DFT results

Task: estimate the r²SCAN+rVV10 result for Pb4MgSe5 (I4, no. 79).
Answer: V/N 27.5 Å3/atom

Q: What does HSE06 give for MgSnN2 (P21/c, no. 14)?
A: The calculated band gap is 2.21 eV.
In the lab, MgSnN2 (alloy, Fm-3m) shows a band gap of 2.3 eV.

Q: What does r²SCAN+rVV10 give for CuPS(11-20) (P61, no. 169)?
A: The vacuum work function is 5.53 eV.

Task: estimate the r2SCAN result for AlTi4N5 (R-3m).
Answer: V/N 9.3 Å3/atom

Task: estimate the r2SCAN result for HgNbO2 (P-6m2, no. 187).
Answer: shear modulus 29 GPa and Young's modulus (Y) 78 GPa

Task: estimate the Boltzmann equation in PET-MAD, on a structure that the potential relaxed and DFT didn't result for ZnAlGeP3 (Cm, no. 8) (temperature: 300).
Answer: average κ_L at 300 K (MLIP, BTE) 30.14 W/mK, highest principal lattice thermal conductivity at 300 K from the Peierls–Boltzmann equation with a machine-learned force field 33.88 W/mK, smallest principal value of the MLIP-based BTE lattice thermal conductivity tensor at 300 K 27.51 W/mK, ratio of κ_L along the most conductive direction to that along the least conductive at 300 K (Boltzmann transport, ML interatomic potential) 1.23, mean phonon thermal conductivity κ_ph at 300 K for isotopically pure material (Boltzmann transport, machine-learned force field) 31.59 W/mK and mode-averaged relative phonon linewidth ⟨Γ/ω⟩ (MLFF + BTE, 300 K) 0.70 %

Q: What does r2SCAN give for Y4BiO4Te (P4/mmm, no. 123)?
A: The volumetric mass density is 6.37 g cm⁻³, the signed distance to the hull of all other phases (positive above) is 1 meV atom⁻¹, the cohesion energy is 6.33 eV/atom and the DOS at the Fermi level is 0.06 per eV per atom.

Task: estimate the r2SCAN result for ordered Ba0.5Ca0.5LaOF3 (R3m, no. 160).
Answer: formation energy from the elements -4.16 eV/atom